Computed values

monoclinic K4Pt2C4H [Cm] by r²SCAN+rVV10 (remark: the magnetic order is undecided) → maximum atomic magnetic moment μ_max 0.08 Bohr magnetons, volume magnetization μ0M 0.04 T, magnitude of the spin polarisation P at the Fermi energy 12 %
hexagonal Eu2Y [P6_3/mmc] by r²SCAN+rVV10 → maximum atomic magnetic moment μ_max 7.33 Bohr magnetons, volume magnetization μ0M 0.06 T, magnitude of the spin polarisation P at the Fermi energy 36 %, energetic preference for ferromagnetism over the lowest-lying alternative ordering -28 meV per magnetic atom
triclinic AuHf6Mo11O48 [P1] by r²SCAN+rVV10 (remark: the magnetic order is undecided) → maximum atomic magnetic moment μ_max 0.84 Bohr magnetons, volume magnetization μ0M 0.01 T, energetic preference for ferromagnetism over the lowest-lying alternative ordering 0.0 meV per magnetic atom
tetragonal K3Ta2O7 [I4/mmm] by r2SCAN (remark: the magnetic order is undecided) → maximum atomic magnetic moment μ_max 0.39 Bohr magnetons, volume magnetization μ0M 0.07 T, magnitude of the spin polarisation P at the Fermi energy 96 %, energetic preference for ferromagnetism over the lowest-lying alternative ordering 0.0 meV per magnetic atom
tetragonal ScIn [P4/mmm] by r²SCAN+rVV10 → maximum atomic magnetic moment μ_max 0.39 Bohr magnetons, volume magnetization μ0M 0.00 T, magnitude of the spin polarisation P at the Fermi energy 0.00 %, energetic preference for ferromagnetism over the lowest-lying alternative ordering -49.2 meV per magnetic atom
monoclinic Cu2Mn3O8 [C2/m] by r2SCAN → maximum atomic magnetic moment μ_max 2.50 Bohr magnetons, volume magnetization μ0M 0.00 T, energetic preference for ferromagnetism over the lowest-lying alternative ordering -2 meV per magnetic atom
rhombohedral CrNbI6 [R3] by r2SCAN → maximum atomic magnetic moment μ_max 3.26 Bohr magnetons, volume magnetization μ0M 0.19 T, energetic preference for ferromagnetism over the lowest-lying alternative ordering 3 meV per magnetic atom
tetragonal CePt2Be2N [I4/mmm] by PBEsol → maximum atomic magnetic moment μ_max 0.76 Bohr magnetons, volume magnetization μ0M 0.14 T, magnitude of the spin polarisation P at the Fermi energy 67 %, energetic preference for ferromagnetism over the lowest-lying alternative ordering 29 meV per magnetic atom
orthorhombic Gd3SbO7 [Cmcm] by r2SCAN (remark: the magnetic order is undecided) → maximum atomic magnetic moment μ_max 6.88 Bohr magnetons, volume magnetization μ0M 0.00 T, energetic preference for ferromagnetism over the lowest-lying alternative ordering -3 meV per magnetic atom
monoclinic CuCrP2Se6 (copper chromium selenophosphate) [C2] by r2SCAN (remark: the magnetic order is undecided) → maximum atomic magnetic moment μ_max 2.94 Bohr magnetons, volume magnetization μ0M 0.15 T, energetic preference for ferromagnetism over the lowest-lying alternative ordering 0.0 meV per magnetic atom
rhombohedral CoNi4 [R-3m] by r2SCAN → maximum atomic magnetic moment μ_max 1.99 Bohr magnetons, volume magnetization μ0M 1.06 T, magnitude of the spin polarisation P at the Fermi energy 76 %, energetic preference for ferromagnetism over the lowest-lying alternative ordering 22 meV per magnetic atom [experiment: Ni0.8Co0.2 (alloy, fcc, Fm-3m): saturation magnetisation 0.91 T]
orthorhombic DyCoCd [Cmcm] by r2SCAN (remark: 4f moments left out) → maximum atomic magnetic moment μ_max 1.46 Bohr magnetons, volume magnetization μ0M 0.00 T, magnitude of the spin polarisation P at the Fermi energy 0.00 %, energetic preference for ferromagnetism over the lowest-lying alternative ordering -43 meV per magnetic atom
MAB phase manganese aluminum boride [Cmmm] by r2SCAN → maximum atomic magnetic moment μ_max 2.39 Bohr magnetons, volume magnetization μ0M 0.00 T, magnitude of the spin polarisation P at the Fermi energy 0.00 %, energetic preference for ferromagnetism over the lowest-lying alternative ordering -139.3 meV per magnetic atom [experiment: ordered moment 0.71 μB (for Mn, at 1.6 K, by neutron diffraction)]
YbAgSn [P-6m2] by r²SCAN+rVV10 (remark: the magnetic order is undecided) → maximum atomic magnetic moment μ_max 0.18 Bohr magnetons, volume magnetization μ0M 0.00 T, magnitude of the spin polarisation P at the Fermi energy 0.00 %, energetic preference for ferromagnetism over the lowest-lying alternative ordering -1 meV per magnetic atom
tetragonal LaMoO4 [I4_1/a] by PBEsol → maximum atomic magnetic moment μ_max 0.38 Bohr magnetons, volume magnetization μ0M 0.00 T, energetic preference for ferromagnetism over the lowest-lying alternative ordering -2 meV per magnetic atom
trigonal Bi2FeO6 [P321] by r²SCAN+U → maximum atomic magnetic moment μ_max 3.96 Bohr magnetons, volume magnetization μ0M 0.45 T, magnitude of the spin polarisation P at the Fermi energy 11 %, energetic preference for ferromagnetism over the lowest-lying alternative ordering 6 meV per magnetic atom